ordered Ga0.75Al0.25Sb0.25P0.25As0.5 (Pm), -1.5% biaxial strain in the (001) plane | GGA-PBEsol | calculated band gap: 0.41 eV
2H-Si0.5Ge0.5 | PBE+D2 | calculated band gap: 0.44 eV [measured: Si0.5Ge0.5 (alloy, amorphous): optical gap 1.43 eV (film, hydrogenated a-Si,Ge:H, about 50 at.% Ge, magnetron sputtered, Tauc plot)]
Pb3S2Se (I4/mmm) | GGA-PBE | calculated band gap: 0.44 eV
ordered In0.25Ga0.25Al0.5As0.5Sb0.5 (Fmm2) | GGA-PBE | calculated band gap: 0.17 eV
indium gallium aluminum antimonide InGa5AlSb7 (R3m), +0.8% biaxial strain in the (10-10) plane | GGA-PBE | calculated band gap: 0.00 eV
ordered NbS0.75Se0.75Te0.5 (P3m1) | PBE+D3(BJ) | calculated band gap: 0.00 eV
lead(II) chloride (PbCl2), two-dimensional (2D) nanosheet | LDA (VWN) | calculated band gap: 2.84 eV
Y2S2Te (I4/mmm), at 2 GPa | GGA-PBEsol | calculated band gap: 0.44 eV
ordered MoS0.5SeTe0.5 (P3m1), +1.5% biaxial strain in the (0001) plane | WC | calculated band gap: 0.30 eV
HfZr2GeO8 (P-4m2) | GGA-PBEsol | calculated band gap: 1.11 eV
Fe6CoPt (P4/mmm), +0.8% biaxial strain in the (100) plane | PW91 | calculated band gap: 0.00 eV
CdCl2-type cobalt(II) chloride | HSE06 hybrid DFT | calculated band gap: 4.17 eV [measured: optical gap 3.35 eV (single crystal, charge-transfer absorption edge)]
scandium lead niobium oxide ScPb2NbO6 (Pmm2), +1.5% uniaxial strain along [010] | r2SCAN meta-GGA | calculated band gap: 2.74 eV [measured: unstrained ScPb2NbO6 (alloy, Pm-3m): band gap 3.2 eV (optical absorption edge)]
ordered Mg0.75Zn0.25O (Pm-3m), +1.2% uniaxial strain along [111] | HSE06@PBE | calculated band gap: 4.15 eV
Nb-W compound Nb2W5 (C2/m), -1.5% biaxial strain in the (010) plane | GGA-PBEsol | calculated band gap: 0.00 eV
LuTaO4 (P2/c), +0.75% uniaxial strain along [100] | GGA-PBE | calculated band gap: 4.31 eV